Crystal; Space group; Functional; Volume [Å³ per atom]; measured
Ni1 O6 Sr2 Ta1; C2/c, No. 15; r2SCAN+U; 12.1; -
Cu1 Li1 S4 Ta2; Pnnm, No. 58; r2SCAN+rVV10; 15.2; -
H1 O2 Sc1; Cmc2₁, No. 36; r2SCAN; 10.6; -
V3O2F4; Pbcn; r2SCAN+rVV10; 11.1; -
Ba1 Li2 Te2; P-3m1, No. 164; r2SCAN; 31.6; -
K2Cd3Bi4; Cmce; r2SCAN; 31.4; -
Eu1 Sn3; Pm-3m, No. 221; PBE; 27.3; -
Ca₄Al₂(CO₃)(OH)₁₂·5H₂O; P1, No. 1; r2SCAN+rVV10; 8.4; volume = 8.84 Å³/atom (diffraction)
Br2 I1 K1; Pnma, No. 62; r2SCAN+rVV10; 34.0; -
C4 Ti1 V3; Pm-3m, No. 221; r2SCAN; 9.2; -
Ge4 Ir4 U3; P-4m2, No. 115; r2SCAN; 19.3; -
Co1 H1 O2; Pmn2₁, No. 31; r2SCAN; 6.8; Co1 H1 O2 (P63/mmc): volume = 7.77 Å³/atom (diffraction)
Ag1 Cl2 Cs1; I4/mcm, No. 140; r2SCAN; 34.0; Ag1 Cl2 Cs1 (Cmcm): volume = 29.84 Å³/atom (diffraction)
B1 Cu1 S3 Zn1; Cc, No. 9; HSEsol; 15.5; -
In2Si2O7; C2/m; HSE06; 12.0; volume = 11.89 Å³/atom (300 K, diffraction)
Ba1 Br5 Tl3; P2₁2₁2₁, No. 19; r2SCAN+rVV10; 33.6; -
Ge2 Mn3 Sb1; P6₃/mmc, No. 194; r2SCAN; 18.1; -
Be2 C9 Sc2 Ta6; R-3m, No. 166; r2SCAN; 10.7; -
CoMnO2; P21/c; r2SCAN+U; 13.2; -
CoFe3Sc2O8; Imm2; r2SCAN+U; 11.4; -
Fe1 O8 Ru1 Sr4; P4/mmm, No. 123; r2SCAN; 13.4; -
Cl4 Hg6 Pt1; C2/m, No. 12; r2SCAN+rVV10; 27.3; -
Rb3Ca2H6; I4/mmm; PBE; 22.8; -
Ag1 Ba1 Gd1 Te3; Cmcm, No. 63; PBE; 33.3; -
Al1 Ba1 O6 Sr1 V1; F-43m, No. 216; r2SCAN; 11.4; -
Sr4SeS3; Pm-3m; HSE06; 28.3; -
F3 La1; P6₃/mmc, No. 194; optB86b-vdW; 13.7; volume = 13.70 Å³/atom (diffraction)
Au1 Cs1 Se3 U1; Cmcm, No. 63; r2SCAN+rVV10; 29.6; -
Cs2 Mn3 Te4; Ibam, No. 72; r2SCAN; 36.0; volume = 35.18 Å³/atom (108 K, diffraction)
squaric acid (C₄H₂O₄); -; r2SCAN+rVV10; 9.3; -
Sillén-type BaBiO2Br; Cmcm; vdW-DF3-opt2; 22.8; -
knebelite (MnFeSiO₄); -; r2SCAN+U; 11.4; -